First-principles data

MS0 predicts that hexagonal SrZnOS (P63mc, no. 186) has a volume of 19 Å³/atom.

DFT (LDA) predicts that tetragonal ZnGa3 (I4/mmm, no. 139) has a volume of 16 Å³/atom.

PET-OMat-S (machine-learned potential) gives V2Pd8NiRu (C2/m) (+1.6% uniaxial strain along [010]) a volume of 14 Å³/atom.

DFT (r2SCAN) gives Pd2InMg (Fm-3m) a volume of 17 Å³/atom.

DFT-PBEsol gives tetragonal SrPtSi3 (I4mm, no. 107) (pressure: 5 GPa) a volume of 17 Å³/atom.

MACE-MPA-0 (machine-learned potential) predicts that half-Heusler HfIrSb (F-43m, no. 216) has a volume of 21 Å³/atom.

rigid-ion Morse (force field) gives orthorhombic BaZn2O3 (Immm, no. 71) (remark: doubtful: it relaxed to a cell whose proportions differ from the given one's by over 8%) a volume of 13 Å³/atom.

r2SCAN+SOC gives tetragonal Ti3Zn2Ga (P4/mmm, no. 123) (ε_biax = -1.5% in the (001) plane) a volume of 15 Å³/atom.

PBEsol+D3 gives KLiZnO2 (P3m1) a volume of 12 Å³/atom.

HSEsol gives tetragonal TaNbCu3Al3 (P4mm, no. 99) (ε_biax = +3% in the (001) plane) a volume of 15 Å³/atom.

DFT (r2SCAN) gives hexagonal Zr4RuAlN2 (P-6m2, no. 187) a volume of 16 Å³/atom.

DFT (r2SCAN) predicts that orthorhombic CoNiAgIr (Pmm2, no. 25) (+0.5% axial strain in the [010] direction) has a volume of 14 Å³/atom.

vdW-DF-C09 predicts that tetragonal CdNbNi2 (P4/mmm, no. 123) has a volume of 14 Å³/atom.

DFT-PBEsol gives trigonal SrCa2As2 (P-3m1, no. 164) (ε_biax = +1.2% in the (0001) plane) a volume of 30 Å³/atom.

r2SCAN+D3(BJ)+SOC gives tetragonal TiZnBi (I4/mmm, no. 139) a volume of 20 Å³/atom.

MACE-MPA-0 (machine-learned potential) predicts that Si2ZrTiO8 (Imm2) has a volume of 10 Å³/atom.

DFT (r2SCAN) predicts that cubic TiHf2V (F-43m, no. 216) (remark: doubtful) has a volume of 19 Å³/atom.

DFT (r2SCAN) gives cubic PtLiAgSb (F-43m, no. 216) a volume of 17 Å³/atom.

hybrid DFT (HSE06) gives InZnAs2 (P2/m) a volume of 22 Å³/atom.

PET-MAD-S 1.6 (machine-learned potential) gives tetragonal CaF2 (P42/mnm, no. 136) a volume of 16 Å³/atom. When CaF2 (Fm-3m) is measured, the volume is 13.58 Å³/atom (diffraction).

DFT (r2SCAN) gives Ca6Mg3CdAl2 (I4mm) a volume of 29 Å³/atom.

DFT (r2SCAN) gives trigonal Ti3VC2Si2 (P3m1, no. 156) a volume of 12 Å³/atom.

DFT-PBEsol gives tetragonal LiCd2GaS4 (I-42m, no. 121) a volume of 22 Å³/atom.

DFT-PBEsol predicts that rhombohedral Sr2RhGa (R3m, no. 160) has a volume of 32 Å³/atom.

hybrid DFT (HSE06) gives Rb2LuGaBr6 (R-3) a volume of 37 Å³/atom.

MACE-MPA-0 (machine-learned potential) gives tetragonal LiZn2AlO4 (I-42m, no. 121) a volume of 11 Å³/atom.

r2SCAN+rVV10 gives cubic spinel Zn2GeO4 a volume of 10 Å³/atom. In the lab, Zn2GeO4 (R-3) shows a volume of 13.41 Å³/atom (diffraction).

hybrid DFT (HSE06) predicts that monoclinic Sr2CdPAs (P21/m, no. 11) has a volume of 29 Å³/atom.

rVV10 predicts that rhombohedral AlSiSe (R-3m, no. 166) has a volume of 24 Å³/atom.

optB88-vdW gives orthorhombic CsAuZnTe2 (Cmme, no. 67) a volume of 35 Å³/atom.

DFT (r2SCAN) gives tetragonal KRbLi2S2 (P4mm, no. 99) a volume of 23 Å³/atom.

rVV10 gives rhombohedral Ba3Sb2S4Te2 (R-3m, no. 166) a volume of 32 Å³/atom.